crystal & symmetry & case & method & V/N [A^3/atom] & expt. \\
\hline
Mg4SiGe3N8 & P1 & - & r2SCAN meta-GGA & 11.4 & - \\
HfAu2Cu & P4/mmm & - & DFT (PBEsol) & 16.4 & - \\
Hf2MoAg & P4/mmm & - & TM & 18.6 & - \\
ZrIrCuZn & I-4m2 & - & HSE06 hybrid DFT & 15.4 & - \\
pyrite-type lead(IV) oxide & Pa-3 & - & r2SCAN meta-GGA & 12.9 & PbO2 (P42/mnm): volume 13.88 Å³/atom (diffraction) \\
magnesium niobate & C2/m & - & DFT (PBEsol) & 12.3 & MgNb2O6 (Pbcn): volume 11.31 Å³/atom (diffraction) \\
Bi2O2S & Pnnm & +1% uniaxial strain along [001] & r2SCAN meta-GGA & 18.1 & - \\
CVMo & P2/m & - & HSEsol & 11.2 & - \\
Rb2AsOF5 & I4mm & - & r2SCAN meta-GGA & 17.4 & - \\
BaPd2Ge & R-3m & - & optB88-vdW & 24.3 & - \\
CaNi2P2 & I4/mmm & - & DFT (PBEsol) & 13.8 & - \\
Ta3Ru & Pm-3n & - & DFT (PBEsol) & 16.6 & - \\
NiCuTe & F-43m & under an applied pressure of 5 GPa & TM & 15.4 & - \\
Mg2SnSiAs4 & I-4 & - & DFT (PBEsol) & 25.4 & - \\
LaAg2Al & Fm-3m & - & r2SCAN+SOC & 22.1 & - \\
GaAl3AsBi3 & P3m1 & - & r2SCAN meta-GGA & 29.8 & - \\
Ba4N2FBr & R-3m & - & PBEsol0 & 25.0 & - \\
alpha-SrSiO3 & C2/c & +3.6% biaxial strain in the (001) plane & r2SCAN meta-GGA & 15.5 & unstrained SrSiO3 (C2/c): volume 14.87 Å³/atom (293 K, diffraction) \\
full-Heusler NbFe2Al & Fm-3m & -2% biaxial strain in the (110) plane & SevenNet-l3i5 (machine-learned potential) & 12.8 & - \\
LiRbTe & F-43m & - & DFT-LDA & 36.6 & - \\
YScGe2O7 & C2 & -1.6% (001) biaxial strain & HSE06 hybrid DFT & 12.9 & - \\
SnSi2Ge & Cm & - & DFT (PBEsol) & 23.9 & - \\
MgHgSn2As3P & P1 & - & DFT-LDA & 26.3 & - \\
HfTeH2 & R-3m & - & rVV10 & 15.0 & - \\
CsInBr3 & Fm-3m & - & r2SCAN meta-GGA & 38.2 & - \\
PtCu2Sn2 & P-6m2 & - & rVV10 & 19.6 & - \\
Nb2S & P4/nmm & +3% [110] uniaxial strain & rVV10 & 18.2 & - \\
antifluorite lithium sulphide & - & - & r2SCAN meta-GGA & 15.3 & volume 15.62 Å³/atom (diffraction) \\
ScSbSe3 & P21/m & - & r2SCAN meta-GGA & 28.4 & - \\
K2AcScSe4 & P2/m & - & r2SCAN+SOC & 30.5 & - \\
VRu2Zn & P4/mmm & - & r2SCAN+SOC & 13.3 & - \\
Zr6WPt & I4/mmm & -1.6% [110] uniaxial strain & r2SCAN+SOC & 20.6 & - \\